Simulation summary

| Compound | Space group | Case | Method | Remark | Result | observed |
|---|---|---|---|---|---|---|
| LuO2 | No. 12 | - | DFT (r2SCAN) | - | mean electronic relative permittivity 3.973; long-wavelength refractive index (mean over directions) 1.993 | - |
| γ-titanium aluminide | - | - | DFT (r2SCAN) | without LO-TO splitting | highest zone-center phonon frequency 314 cm-1 | - |
| CaGeF6 | R-3 | - | hybrid DFT (HSE06) | - | formation energy -3.2 eV/atom | - |
| Rb3K3Hg3Te2Se | No. 44 | under 4 GPa pressure | DFT (r2SCAN) | - | lowest optical phonon at the zone centre (negative if imaginary) 12.11 cm⁻¹; mean electronic relative permittivity 6.341; long-wavelength refractive index (mean over directions) 2.518 | - |
| rock-salt GaP | Fm-3m | - | PET-MAD-S 1.6 (machine-learned potential) | - | volume 17 Å³/atom | GaP (F-43m): volume = 20.24 Å³/atom (diffraction) |
| Ba2SrCaTe4 | No. 65 | - | DFT (PBEsol) | - | formation energy -1.7 eV/atom | - |
| AgAu5Sn2 | I4/mmm | - | DFT (r2SCAN) | - | lowest optical phonon at the zone centre (negative if imaginary) 22.01 cm⁻¹ | - |
| MgZn4O5 | No. 82 | - | SevenNet-l3i5 (machine-learned potential) | - | elastic constant C44 64.83 GPa; Poisson's ratio (Hill average) 0.360; longitudinal speed of sound in a polycrystal 6.085 km/s; transverse speed of sound in a polycrystal 2.849 km/s; elastic Debye temperature 413.0 K | - |
| SrAgPO4 | I-4 | - | r2SCAN+D3(BJ) | - | formation energy -2.3 eV/atom | - |
| TaZr3Mo3Al | No. 146 | - | DFT (r2SCAN) | - | density of states within about 0.2 eV of the Fermi level 0.926 states/eV per atom | - |
| MgScZnPt | No. 99 | - | rSCAN | - | volume 17 Å³/atom | - |
| RuB2 (ruthenium diboride) | No. 59 | applied [001]–[100] shear of +0.75% | HISS | - | density of states within about 0.2 eV of the Fermi level 0.102 states/eV per atom; energy relative to the unstrained cell 0.219 meV/atom; shear stress 1.061 GPa | - |